Volume: theory against experiment

fergusonite LaNbO4: experiment: 13.95 Å³/atom (diffraction); 13.85 Å³/atom (diffraction) | calculated: PBE0 13.91 Å³/atom; PBE 14.44 Å³/atom; r2SCAN+D3 13.8 Å³/atom
NaMn(SCN)3·3H2O (P-3): experiment: 14.11 Å³/atom (diffraction) | calculated: r2SCAN+rVV10 13.2 Å³/atom
C8H8Cl2CoN4 (I4122): experiment: 11.93 Å³/atom (293 K, diffraction) | calculated: r2SCAN+rVV10 11.38 Å³/atom
Sn(CH3)2(SCN)2 (Pmmn): experiment: 13.92 Å³/atom (174 K, diffraction) | calculated: r2SCAN+D3(BJ) 13.59 Å³/atom; SevenNet-0+D3(BJ) (machine-learned potential) 12.98 Å³/atom; r2SCAN+rVV10+SOC 13.46 Å³/atom
Sr5(BO3)3Cl (C2221): experiment: 14.64 Å³/atom (diffraction) | calculated: r2SCAN 14.68 Å³/atom; PBE0 14.71 Å³/atom
β-SnF2: experiment: 18.11 Å³/atom (diffraction) | calculated: PBEsol 17.47 Å³/atom; r2SCAN 18.26 Å³/atom; PBE 19.36 Å³/atom
ScF3 (P6/mmm): experiment: 17.69 Å³/atom (305 K, diffraction) | calculated: r2SCAN 17.85 Å³/atom; r2SCAN+rVV10 17.73 Å³/atom; PBE0 17.9 Å³/atom
BaCu2(AsO4)2 (P21/c): experiment: 13.88 Å³/atom (diffraction) | calculated: r2SCAN 13.99 Å³/atom
C5H8N2 (P21/c): experiment: 9.14 Å³/atom (200 K, diffraction) | calculated: r2SCAN+rVV10 8.55 Å³/atom
C4H14B5NO11 (P-1): experiment: 9.13 Å³/atom (120 K, diffraction) | calculated: r2SCAN+rVV10 8.74 Å³/atom
SrYSi4N7 (P63mc): experiment: 11.57 Å³/atom (diffraction) | calculated: r2SCAN 11.83 Å³/atom; HSE06 11.77 Å³/atom; r2SCAN+rVV10 11.77 Å³/atom
EuCu3Fe4O12 (Im-3): experiment: 10.02 Å³/atom (100 K, diffraction); 9.87 Å³/atom (300 K, diffraction) | calculated: r2SCAN+U 10.08 Å³/atom; r2SCAN 9.71 Å³/atom